DFT results

## thortveitite-type In2Ge2O7 [C2/m]
GGA-PBEsol results
unit-cell edge length a: 6.658 Å
unit cell dimension b: 8.869 Å
c-axis lattice parameter: 4.961 Å
density: 5.645 g/cm^3
average nearest-neighbour interatomic distance: 1.823 Å
interaxial angle β in the conventional cell: 102.1 °
experiment: a = 6.647, b = 8.773, c = 4.918 Å (300 K, X-ray diffraction, on the paper's own axes)

## ScBS3 [I-4m2], point defect Ge_B, substitution level 1/5
GGA-PBEsol results
unit-cell edge length a: 3.427 Å
c-axis lattice parameter: 14.91 Å
⟨d_NN⟩ (dopant site, 4-fold coordination): 2.332 Å
lattice volume change on a per-atom basis: 3.396 %

## HfO2 [P42/nmc]
GGA-PBEsol results
unit-cell edge length a: 3.567 Å
c-axis lattice parameter: 5.166 Å
density: 10.63 g/cm^3
average nearest-neighbour interatomic distance: 2.061 Å
mean nearest-neighbour (NN) distance of hafnium for a coordination number of 4: 2.061 Å
experiment: HfO2 (tetragonal, P42/nmc): density 10 g/cm³

## HgZnSeTe [R3m], point defect In_Zn, substitution level 1/7
GGA-PBE results
unit-cell edge length a: 4.433 Å
c-axis lattice parameter: 21.74 Å
⟨d_NN⟩ (dopant site, 4-fold coordination): 2.877 Å
lattice volume change on a per-atom basis: 2.604 %

## Cd2ZnTe3 [I-4m2], point defect Cu_Zn, substitution level 1/5
GGA-PBEsol results
unit-cell edge length a: 4.466 Å
c-axis lattice parameter: 19.09 Å
⟨d_NN⟩ (dopant site, 4-fold coordination): 2.571 Å
lattice volume change on a per-atom basis: -1.078 %

## SrSnS3 [Pnma], point defect Bi_Sn, substitution level 1/8
GGA-PBEsol results
unit-cell edge length a: 8.066 Å
unit cell dimension b: 3.904 Å
c-axis lattice parameter: 14.18 Å
⟨d_NN⟩ (dopant site, 6-fold coordination): 2.734 Å
lattice volume change on a per-atom basis: 0.822 %

## Al2Cu [Cmcm]
GGA-PBEsol results
unit-cell edge length a: 3.775 Å
unit cell dimension b: 11.67 Å
c-axis lattice parameter: 3.877 Å

## wurtzite AlAs [P63mc], S substituting for As, 1 in 18
GGA-PBE results
unit-cell edge length a: 4.060 Å
c-axis lattice parameter: 6.594 Å
⟨d_NN⟩ (dopant site, 4-fold coordination): 2.478 Å
lattice volume change on a per-atom basis: -0.220 %

## NaCuO2 [C2/m], point defect Zn_Cu, substitution level 1/6
GGA-PBE results
unit-cell edge length a: 6.604 Å
unit cell dimension b: 2.805 Å
c-axis lattice parameter: 6.161 Å
⟨d_NN⟩ (dopant site, 4-fold coordination): 1.939 Å
lattice volume change on a per-atom basis: 0.454 %

## TiPtSi2 [Pm], point defect Ag_Pt (site 2 of 4), substitution level 1/8
GGA-PBEsol results
unit-cell edge length a: 5.601 Å
unit cell dimension b: 3.381 Å
c-axis lattice parameter: 12.88 Å
⟨d_NN⟩ (dopant site, 10-fold coordination): 2.725 Å
lattice volume change on a per-atom basis: 0.565 %

## Ga3AlAs3Sb [Amm2], point defect Hg_Al, substitution level 1/4
r²SCAN results
unit-cell edge length a: 4.065 Å
unit cell dimension b: 8.236 Å
c-axis lattice parameter: 11.72 Å
⟨d_NN⟩ (dopant site, 4-fold coordination): 2.641 Å
lattice volume change on a per-atom basis: 1.060 %

## H2CdO2 [P-3m1]
r²SCAN+D3(BJ) results
unit-cell edge length a: 3.512 Å
c-axis lattice parameter: 4.565 Å
experiment: a = 3.48, c = 4.67 Å (CdI2 type)

## GaAlAs2 [R3m], point defect Sn_Ga (site 2 of 2), 12.5% Sn-doped
r²SCAN results
unit-cell edge length a: 4.053 Å
c-axis lattice parameter: 39.33 Å
⟨d_NN⟩ (dopant site, 4-fold coordination): 2.621 Å
lattice volume change on a per-atom basis: 2.175 %

## Pb2ScTaO6 [Amm2]
GGA-PBE results
unit-cell edge length a: 8.183 Å
unit cell dimension b: 5.849 Å
c-axis lattice parameter: 5.950 Å

## Zn3S2Se [P3m1], point defect Cl_S (site 2 of 2), substitution level 1/8
GGA-PBEsol results
unit-cell edge length a: 3.890 Å
c-axis lattice parameter: 9.511 Å
⟨d_NN⟩ (dopant site, 4-fold coordination): 2.536 Å
lattice volume change on a per-atom basis: 2.834 %

## BiTeCl [P6_3mc], point defect Sb_Te, (0001) biaxial strain ε_∥ = +4.5% (ordered-cell indexing), 25% Sb
PBE+D3(BJ) results
unit-cell edge length a: 4.435 Å
c-axis lattice parameter: 11.51 Å
⟨d_NN⟩ (dopant site, 3-fold coordination): 2.972 Å
lattice volume change on a per-atom basis: -1.103 %

## HfSnPtSe6 [P3m1]
r²SCAN+D3(BJ) results
unit-cell edge length a: 3.757 Å
c-axis lattice parameter: 17.87 Å

## PbS [P6_3mc]
rev-vdW-DF2 results
unit-cell edge length a: 4.107 Å
c-axis lattice parameter: 7.455 Å

## rocksalt AgCl, point defect Mg_Ag, 6.25% Mg-doped
r²SCAN results
unit-cell edge length a: 5.563 Å
⟨d_NN⟩ (dopant site, 6-fold coordination): 2.532 Å
lattice volume change on a per-atom basis: 1.171 %

## HfPtS4 [P2/m]
r²SCAN+D3(BJ) results
unit-cell edge length a: 5.777 Å
unit cell dimension b: 3.590 Å
c-axis lattice parameter: 5.928 Å
density: 6.782 g/cm^3
interaxial angle β in the conventional cell: 91.67 °
average spacing between neighboring layers: 5.774 Å

## 15R-SiC [R3m], Sb substituting for Si (site 1 of 5), 1 in 20
GGA-PBEsol results
unit-cell edge length a: 3.105 Å
c-axis lattice parameter: 38.04 Å
⟨d_NN⟩ (dopant site, 4-fold coordination): 2.066 Å
lattice volume change on a per-atom basis: 2.275 %

## GeC [P3m1]
GGA-PBEsol results
unit-cell edge length a: 3.224 Å
c-axis lattice parameter: 13.20 Å

## InAl5As6 [Cm], Zn substituting for Al (site 1 of 5), 10% Zn
GGA-PBEsol results
unit-cell edge length a: 15.12 Å
unit cell dimension b: 4.012 Å
c-axis lattice parameter: 9.709 Å
⟨d_NN⟩ (dopant site, 4-fold coordination): 2.448 Å
lattice volume change on a per-atom basis: -0.437 %

## Au3Ag3Sn2 [Amm2], In substituting for Au (site 2 of 2), 1 in 12
GGA-PBE results
unit-cell edge length a: 4.931 Å
unit cell dimension b: 6.176 Å
c-axis lattice parameter: 10.42 Å
⟨d_NN⟩ (dopant site, 12-fold coordination): 3.076 Å
lattice volume change on a per-atom basis: 1.496 %